DFT results

Crystal, Space group, System, Theory, Atomic volume [Å^3/atom], measured
WSb2O6, Fmm2, -, r2SCAN+D4, 14, "WSb2O6 (P-1): volume 14.04 Å³/atom (295 K, diffraction)"
CdCaLi, Imma, -, PBEsol, 24, -
Fe4O5, Cmcm, -, r2SCAN+U, 10, volume 9.94 Å³/atom (diffraction)
KBr2F, Pmc2_1, -, r2SCAN, 28, -
GaAg3Te2I2, P-4m2, -, r2SCAN+rVV10, 32, -
Nb2O2Br3Cl, P1, -, r2SCAN+D4, 23, -
Ru3ScC, Pm-3m, -, PBEsol, 13, -
AlCsSiS4, C2, -, r2SCAN+rVV10, 33, -
Ag2MgF4, I4/mmm, -, r2SCAN, 13, -
Sn3BaLi, I4mm, -, r2SCAN, 29, -
PbBrCl3, C2/m, -, r2SCAN, 30, -
CsLuTe2, R-3m, -, r2SCAN, 38, -
indium bismuthide, P4/nmm, -, r2SCAN, 32, volume 29.88 Å³/atom (diffraction)
NiHgIn4, Cmmm, no spin, r2SCAN, 24, -
Ga3LiNa2Te6, I4/mcm, -, r2SCAN+rVV10, 28, -
PbMgF4, Cmc21, -, r2SCAN, 14, -